Calculated properties

With r2SCAN, we obtain for Ho4BS3 (R-3m) (remark: 4f moments left out; the magnetic order is undecided) a net moment of 0.07 μB per atom.
Calculations on the (001) surface of SrZnBi2 (Cmcm) with r²SCAN+rVV10 yield a work function of 3.65 eV.
With r²SCAN+U with the gap of HSE06, with independent particles, we obtain for alpha-MnMoO4-type CrVO4 a film's extinction coefficient k at 365 nm of 0.00 and a film's refractive index n at 365 nm of 2.60.
Calculations on Gd2SnSe5 (Pbam) with r²SCAN+rVV10 yield an energy of formation of -1.51 eV per atom.
Calculations on 1T-PtS2 with HSE06 yield a calculated band gap of 0.79 eV. Measurements on it find a band gap of 0.95 eV.
Calculations on LaMg2P2 (P-3m1) with PBEsol yield an energy of formation of -1.00 eV per atom.
Calculations on alpha-Si3N4 (P31c) with Boltzmann equation in r²SCAN yield a share of the lattice thermal conductivity that is tunnelling between modes at 300 K by the Boltzmann equation in r2SCAN of 0.37 %, a ratio of the best direction's lattice thermal conductivity to the worst's at 300 K by the Boltzmann equation in r2SCAN of 1.31, a lattice thermal conductivity in its worst direction at 300 K by the Boltzmann equation in r2SCAN of 139.73 W/(m K), a mean width of the phonons, as a share of their frequency, at 300 K by the Boltzmann equation in r2SCAN of 0.17 % and a mean lattice thermal conductivity in r2SCAN at 300 K of 154.2 W/(m K). In experiments on it, the thermal conductivity is 59 W/(m K) (300 K).
Calculations on K3Cu(CN)4 (R3c) with DD-RSH-CAM with spin-orbit coupling yield a calculated excess of the least direct gap over the band gap by DD-RSH-CAM of 0.00 eV.
With r²SCAN+rVV10, from the optical spectrum, we obtain for Sr6Nb7O21 (R-3) a plasma energy of the free electrons of 3.81 eV.
With r²SCAN+rVV10, we obtain for the (100) facet of NbW5 (Cmmm) a work function of 4.85 eV.
With r²SCAN+rVV10, we obtain for SrAs2O6 (P63/mcm) a calculated band gap of 4.42 eV.
Calculations on Ba5Rh6O18 (Im-3) with r2SCAN (remark: the magnetic order is undecided) yield a net moment of 0.00 μB per atom.
With the Bethe-Salpeter equation for an X-ray absorption spectrum (on r²SCAN's bands), we obtain for Nd4Cu2O7 (C2/m) (remark: at one of O's 4 sites) a cross-section at the first peak of the O K edge by the Bethe-Salpeter equation of 2.05 Mb.
Calculations on In4GeSe4 (Pa-3) with r²SCAN+rVV10 yield a shear modulus of 17 GPa and a Young's modulus of 43 GPa.
Calculations on MgCr4S8 (F-43m) with r2SCAN yield a density of 3.32 g/cm³, an energy above competing phases of 81 meV/atom, a cohesive energy of 4.02 eV/atom and a states at Fermi level of 0.22 per eV per atom.
Calculations on LaB2C2 (P4/mbm) with r²SCAN, for the best-conducting or the mean polarisation yield an energy of the lowest plasmon for the best-conducting or the mean polarisation of 1.54 eV.
With r²SCAN+rVV10, with independent particles, we obtain for Ti4GaSn (P-6m2) (gap: HSE06) a thickness for an optical density of 3 at 193 nm of 49 nm, a film's refractive index n at 193 nm of 1.99 and a film's extinction coefficient k at 193 nm of 2.17.
Calculations on LiGeSbTe3 (Cm) (no spin) with r2SCAN yield a density of 5.64 g/cm³ and a cohesive energy of 2.81 eV/atom.
With DD-r²SCANH with spin-orbit coupling, we obtain for Ca2Ga2GeO7 (P21) a calculated band gap of 6.68 eV.
With r²SCAN+rVV10, we obtain for SnAs2S6 (R3) a density of 3.52 g/cm³, an energy above competing phases of 130 meV/atom and a cohesive energy of 3.26 eV/atom.
Calculations on GeSb4Se7 (P-3m1) with r²SCAN+rVV10 yield a bulk modulus of 38 GPa.
With r²SCAN0, we obtain for yttrium aluminium monoclinic (Y4Al2O9) a volume of 13.4 Å³ per atom. As measured, it has a volume of 13.60 Å³/atom (293 K, diffraction).
With HSEsol, we obtain for ZnAlAsS (R3m) a calculated band gap of 2.17 eV.
With r²SCAN, from the Fermi surface, we obtain for Ag3Sb (Fm-3m) a mean plasma frequency of 3.55 eV.
Calculations on Sc2Mg3Ni2 (Cmmm) with linear response in r²SCAN yield an electron-phonon coupling λ of 0.32.
With r²SCAN+rVV10, we obtain for the (10-3) facet of Y3ScS6 (P21/m) an ionization potential of 5.92 eV.
With r²SCAN with the gap of HSE06, with independent particles, we obtain for ordered inverse spinel Zn2TiO4 a film's extinction coefficient k at 633 nm of 0.00 and a film's refractive index n at 633 nm of 2.15.
With r2SCAN, we obtain for the (114) facet of Li2MgGeTe4 (I-42m) a surface energy of 0.36 J/m².
Calculations on SrSn(AsO4)2 (C2/m) with HSE06, of the electrons alone, at long wavelengths yield a birefringence of 0.029 and a refractive index of 1.702.
Calculations on Li2CdSnSe4 (Pmn21) (temperature: 300) with Boltzmann equation in PET-MAD, on a structure that the potential relaxed and DFT didn't yield a mean lattice thermal conductivity at 300 K by the Boltzmann equation in a learned potential of 3.71 W/(m K), a lattice thermal conductivity in its best direction at 300 K by the Boltzmann equation in a learned potential of 4.48 W/(m K), a lattice thermal conductivity in its worst direction at 300 K by the Boltzmann equation in a learned potential of 2.90 W/(m K), a ratio of the best direction's lattice thermal conductivity to the worst's at 300 K by the Boltzmann equation in a learned potential of 1.55, a mean lattice thermal conductivity with one isotope of each element at 300 K by the Boltzmann equation in a learned potential of 3.80 W/(m K) and a mean width of the phonons, as a share of their frequency, at 300 K by the Boltzmann equation in a learned potential of 1.60 %.
Calculations on the (20-1) facet of Ag2HgSiTe2Se2 (C2) with r2SCAN yield a surface energy of 0.26 J/m².
With r²SCAN+rVV10, we obtain for ordered Mg0.5Cd0.5Te (P-4m2) an energy of formation of -0.77 eV per atom.